DFT results

- trigonal yttrium germanide (Y2Ge) in P31m, point defect As_{Ge} (site 2 of 2), 1 of 9 replaced: r2SCAN+SOC (remark: doubtful: it includes the strain energy of another functional's geometry) energy of substitution -1.0 eV
- orthorhombic PbSbO2I in Cmcm, (100) slab, 8.6 Å thick film: r2SCAN electron affinity 4.4 eV
- cubic intermetallic UNi4Zn in F-43m, point defect Cu_{Zn}, 1 of 4 replaced: r2SCAN energy of substitution 0.2 eV
- rhombohedral Li2PdTeO6 in R3: HSE06 a-axis lattice constant 5.103 Å, lattice parameter c 14.45 Å
- HfVGe in P4/nmm: HSE06 (remark: doubtful: it includes the strain energy of another functional's geometry) formation energy from the elements -0.8 eV/atom
- trigonal NaCuBrI in P3m1: PBEsol formation energy from the elements -0.9 eV/atom
- tetragonal intermetallic Li4Rh2AlGa in P-4m2: PBEsol (remark: doubtful: two programs disagree under PBEsol) real refractive index (193 nm) 1.063
- CsCaI3 in R-3c: GW (G₀W₀@PBEsol) calculated largest gap near E_F 5.695 eV, calculated occupied-unoccupied gap 5.695 eV
- tetragonal Rb4OBr2 in I4/mmm, (001) slab, 8.5 Å thick film: r2SCAN ionization potential 2.4 eV
- trigonal ordered Hf1.5Zr0.5Al in P-3m1: HSE06 density of states N(E) averaged over approximately E_F ± 0.4 eV 0.676 states/eV per atom, modulus of rigidity (Hill average) 65.64 GPa, isotropic Young's modulus in the Voigt–Reuss–Hill (VRH) scheme 165.3 GPa, frequency of the highest optical mode at Γ in the computed cell 305.1 cm^-1, ΔE_mix vs. P63/mmc Zr2Al and P63/mmc Hf2Al 4.928 meV per atom, VRH Poisson's ratio 0.259
- monoclinic intermetallic Zr2Ni7 in C2/m: r2SCAN formation energy from the elements -0.4 eV/atom [experiment: formation enthalpy = -413.4 kJ/mol (powder, calorimetry)]
- tetragonal ordered Rb0.8K0.2I in I4/mmm: r2SCAN+SOC conduction-band effective mass 0.35 m_e
- face-centered cubic Zr, neutral point defect Vac_{Zr}, 27 atoms per supercell, pure elements as reference: LDA (remark: doubtful: it includes the strain energy of another functional's geometry) ΔE_f 2.6 eV [experiment: Zr (β (bcc), Im-3m): vacancy formation energy = 1.75 eV]
- monoclinic intermetallic Ba2ZnBi2 in C2/c, point defect Hg_{Zn}, 1 of 6 replaced: r2SCAN a-axis lattice constant 10.29 Å, lattice constant b 14.49 Å, lattice parameter c 7.194 Å, average bond length at the dopant site (4 nearest neighbors) 2.992 Å, relative change in mean atomic volume 1.073 %
- Ag2Cd4InGaSe8 in Amm2: PET-OMat-S (machine-learned potential) V/N 29 Å^3/atom
- cubic intermetallic NbW2Mo in F-43m, (110) slab, 6.7 Å thick film: PBEsol density of states N(E) averaged over approximately E_F ± 0.2 eV 1.031 states/eV per atom
- monoclinic ordered ScTe0.75S2.25 in Cm: PET-OMAD-S (machine-learned potential) (remark: doubtful: it includes the strain energy of another functional's geometry) ΔE_mix vs. Cmcm ScTe3 and Cmcm ScS3 -44.97 meV per atom
- monoclinic intermetallic Pd2Ag5 in C2/c, (001) slab, 11.0 Å thick film: HSE06 electron work function 4.2 eV
- tetragonal LaYSbO2 in I4mm, (100) slab, 9.8 Å thick film: PBEsol density of states N(E) averaged over approximately E_F ± 0.2 eV 0.197 states/eV per atom
- monoclinic intermetallic WIrRh in P2_1/m, (010) slab, 10.8 Å thick film: r2SCAN density of states N(E) averaged over approximately E_F ± 0.2 eV 0.955 states/eV per atom
- cubic intermetallic YZrZn4 in F-43m, neutral point defect Vac_{Zn}, periodic cell with 24 atoms: r2SCAN+SOC density of states N(E) averaged over approximately E_F ± 0.4 eV 0.873 states/eV per atom
- infinite-layer CaCuO2, point defect Fe_{Ca}, 1 of 8 replaced: PBEsol density of states N(E) averaged over approximately E_F ± 0.4 eV 0.242 states/eV per atom, spin polarisation of the electronic states near the Fermi level -11.50 %, net magnetic moment of the simulation cell (spin only) 4.616 μ_B, maximum site-projected spin moment 3.818 μ_B
- trigonal intermetallic CaCuBi in P31m, neutral point defect Bi_{Ca}, periodic cell with 27 atoms: PBEsol density of states N(E) averaged over approximately E_F ± 0.4 eV 0.234 states/eV per atom
- MnP-type PtGe in Pnma, (110) slab, 9.4 Å thick film: PBEsol electron work function 4.8 eV
- perovskite YTiO3 in Pnma, Si substituting for O (4-fold site), 1 in 24: r2SCAN energy of substitution 8.9 eV
- VAu6Cu in Pmmm, Zn substituting for Cu, 1 in 4: r2SCAN (remark: doubtful: the cells may be in different spin or electronic states, so their differences needn't come from the stated change) density of states N(E) averaged over approximately E_F ± 0.4 eV 0.566 states/eV per atom
- monoclinic Ti3VC2N2 in C2/m, (010) slab, 7.5 Å thick film: LDA (remark: doubtful: the average over energy may be far from the value at the Fermi level itself, and can even change the other way) density of states N(E) averaged over approximately E_F ± 0.2 eV 0.482 states/eV per atom
- cubic intermetallic Ta3Ni in Pm-3n, point defect Hf_{Ta}, 1 of 24 replaced: BEEF-vdW density of states N(E) averaged over approximately E_F ± 0.4 eV 0.987 states/eV per atom
- orthorhombic SnSi5C6 in Pmm2, neutral point defect O_{i}, 48 atoms per supercell, pure elements as reference: SevenNet-l3i5 (machine-learned potential) ΔE_f -0.2 eV
- B8 BaO, (10-10) slab, 13.0 Å thick film: BLYP ionization potential 0.8 eV [experiment: BaO (Fm-3m): ionisation energy = 5 eV (photoemission threshold)]
- monoclinic MgZn2Se2Te in Cm, (010) slab, 4.2 Å thick film: LDA (remark: doubtful: it includes the strain energy of another functional's geometry) surface energy per unit area 0.4 J/m2
- hexagonal Ni6TiSiGe3 in P-6m2: r2SCAN-L density of states N(E) averaged over approximately E_F ± 0.4 eV 0.594 states/eV per atom